First-principles data

GGA-PBE gives CsCl-type TiRu a unit-cell edge length a of 3.081 angstrom, a calculated density of 8.456 g/cm^3, a mean nearest-neighbour distance of 2.668 angstrom and a separation of the closest pair of atoms of 2.668 angstrom. Experiment gives it a = 3.06 Å. GGA-PBEsol predicts that a neutral Zn self-interstitial (Zn$_\text{i}$) in triclinic MgCdZn$_{2}$O$_{4}$ in #1 (cell size N$_{atoms}$ = 32) has a largest atomic shift in the host crystal of 1.165 angstrom. r2SCAN+SOC predicts that a vanadium-for-Re substitution in cubic ReO$_{3}$ (1 out of 8) (remark: doubtful: the k-mesh, or the interpolation on it, may be too coarse) has an electronic density of states near the Fermi level (within about 0.4 eV) of 0.204 states/eV per atom. HSEsol predicts that cubic RbMgH$_{3}$ has a calculated VBM–CBM gap of 3.16 eV. r2SCAN+rVV10 predicts that a Ga-for-Si substitution (Ga$_\text{Si}$) in cubic MoSi in #198 (25% Ga doping) (remark: doubtful: the average over energy may be far from the value at the Fermi level itself, and can even change the other way) has an electronic density of states near the Fermi level (within about 0.4 eV) of 0.526 states/eV per atom. GGA-PBEsol predicts that a two-dimensional (2D) nanosheet of W$_{3}$S$_{5}$Se (remark: doubtful) has a CBM depth below vacuum of 3.59 eV. r²SCAN gives a neutral Mg-on-Zn antisite in MgZnSe2 in R-3m (28-atom cell) a mean outward displacement of first-shell atoms from the defect site of 0.037 angstrom and a largest atomic shift in the host crystal of 0.038 angstrom. r2SCAN+D3(BJ) predicts that trigonal SnSTe in #156 has a unit-cell edge length a of 3.886 angstrom, a unit-cell parameter c of 12.57 angstrom, a calculated density of 5.627 g/cm^3, a mean nearest-neighbour distance of 2.728 angstrom and a mean interlayer distance of 6.283 angstrom. HSE06@PBE gives the (001) surface plane of orthorhombic Mg$_{4}$ZnO$_{5}$ in #71 (22.6 Å thick film) a calculated VBM–CBM gap of 3.45 eV. PBE+D3 predicts that monoclinic AlInP$_{2}$ in #8 (remark: doubtful: it includes the strain energy of another functional's geometry) has a heat of formation of -0.44 eV/atom. GGA-PBEsol gives the (010) surface plane of orthorhombic Cd$_{2}$ZnS$_{2}$Se in #44 (6.1 Å thick film) a CBM depth below vacuum of 3.92 eV. GGA-PBE gives a neutral S vacancy in a sheet of VS2 (36-atom cell) (remark: doubtful) an E$_{vac}$ − E$_{F}$ of 5.14 eV. GGA-PBE predicts that the (100) surface of Pb5SeTe4 in C2/m (13.2 Å film) has a calculated E$_{g}$^dir of 0.915 eV. SevenNet-0 (machine-learned potential) predicts that the (100) surface of TaRuO4 in Cmmm (6.4 Å film) has a surface energy of 1.18 J/m². r²SCAN gives YNb2V4Sn6 in C222 a calculated density of 7.806 g/cm^3, a mean nearest-neighbour distance of 2.841 angstrom, a unit-cell edge length a of 5.601 angstrom, a unit-cell parameter b of 9.660 angstrom, a unit-cell parameter c of 9.364 angstrom and a mean bond length at the Nb site for 10-fold coordination of 2.839 angstrom. GGA-PBEsol predicts that Sb substituting for Se in a sheet of PtSe2 (7.14% Sb) has an electronic density of states near the Fermi level (within about 0.4 eV) of 0.257 states/eV per atom.